Simulation summary

crystal  symmetry  system  method  remark  result  experiment
GaSF  P3m1  -  HSE06+D3  -  effective mass of electrons 0.27 m₀  -
zinc aluminum tin nitride ZnAl2SnN4  Pm  Pm-ordered, unlike-pair fraction 62%  AM05+U  doubtful: it includes the strain energy of another functional's geometry  energy measured from that of the Pm ordering with an unlike-pair fraction of 46% 5.142 meV/atom  -
nickel platinum telluride NiPt3Te4  Fmmm  -  HSE06 hybrid DFT  doubtful: it includes the strain energy of another functional's geometry  formation energy from the elements -0.42 eV/atom  -
Ni3Zn3Ga2  Pmmm  -  vdW-DF3-opt1  -  calculated E_g 0.00 eV  -
Zn3Hg2STe4  R3m  -  r2SCAN meta-GGA  -  average volume per atom 29.4 Å3/atom  -
Sc3RhGaAl2SnGe  Pm  -  vdW-DF2  -  electronic density of states near the Fermi level (within about 0.4 eV) 0.389 states/eV per atom  -
KAuC2N2  R-3m  -  DFT (PBEsol)  doubtful: two programs disagree under PBEsol  average volume per atom 22.4 Å3/atom  KAuC2N2 (R-3): volume 22.41 Å³/atom (diffraction)
HfNbZr2Ti4As4  Amm2  -  optB88-vdW  doubtful: it includes the strain energy of another functional's geometry  formation energy from the elements -0.86 eV/atom  -
LaTlSeTe  R3m  -  PET-OMat-S (machine-learned potential)  -  bulk modulus B_0 29 GPa  -
Nb3W7 intermetallic  C2/m  -  TM  -  calculated E_g 0.00 eV  -
V4ZnC2As  P-6m2  +1.5% axial strain in the [11-20] direction  DFT (PBEsol)  -  electronic density of states near the Fermi level (within about 0.2 eV) 0.531 states/eV per atom; energy relative to the unstrained structure 2.296 meV/atom; uniaxial stress (+ tensile, − compressive) 4.168 GPa  -
Ag8In3  C2/m  -  MACE-MPA-0 (machine-learned potential)  -  min. optical phonon freq. at Γ (imag. as negative) 40.31 cm⁻¹  -